Computed values

Fe3 Mn1 S4 (P-42m, No. 111) by AM05 => calculated electronic band gap 0.00 eV
ordered TaSnS3.5Se0.5 (P3m1, No. 156), at a pressure of 1 GPa by HSE06+D3(BJ) => calculated electronic band gap 0.00 eV
KAlSeTe (Cc) by TASK => calculated electronic band gap 4.38 eV
B1 W2 (I4/mcm, No. 140), shear strain of +3.6% between the [001] and [100] directions by HSE06 => calculated electronic band gap 0.00 eV; vs lab value: unstrained B1 W2 (I4/mcm): band gap = 0 eV (a metal, no gap)
La1 S4 V1 (I4_1/a, No. 88) by AM05 => calculated electronic band gap 0.68 eV
RuNiAu5Al (Pmm2) by LDA => calculated electronic band gap 0.00 eV
Pb1 S6 Zn5 (P3m1, No. 156) by optB88-vdW => calculated electronic band gap 0.46 eV
Ga2 In3 N6 Na3 (P-6, No. 174) by revTPSS => calculated electronic band gap 0.00 eV